Computed values

SevenNet-l3i5 (machine-learned potential) predicts that FeNiO₂ (iron nickel oxide) [#12] (remark: doubtful: it relaxed to a cell whose proportions differ from the given one's by over 8%) has a bulk modulus of 220 GPa.

PET-OMat-S (machine-learned potential) gives ruthenium oxide (RuO₂) [#205] a bulk modulus of 267 GPa. When RuO2 (Pa-3) is measured, the bulk modulus is 399 GPa (cubic Pa-3).

optB86b-vdW predicts that fluorite-type Al₂Cu has a bulk modulus of 98 GPa. Experimentally, Al2Cu (I4/mcm) has a bulk modulus of 117 GPa (powder, equation of state fit).

MACE-MPA-0 (machine-learned potential) predicts that B1 aluminum nitride has a bulk modulus of 249 GPa. Measurements on AlN (Fm-3m) find a bulk modulus of 221 GPa (rocksalt).

DFT (PBE) predicts that manganese dioxide (MnO₂) [#227] has a bulk modulus of 105 GPa. Experimentally, MnO2 (pyrolusite, P42/mnm) has a bulk modulus of 260 GPa (isothermal).

PET-MAD-S 1.6 (machine-learned potential) gives Al₄PAs₂Sb [#6] a bulk modulus of 65 GPa.

DFT (PBEsol) gives In₂AlP₂As [#119] (at the lattice parameters of In₂GaP₂As) a bulk modulus of 69 GPa.

rVV10 gives WTaSe₄ (tungsten tantalum selenide) [#164] a bulk modulus of 50 GPa.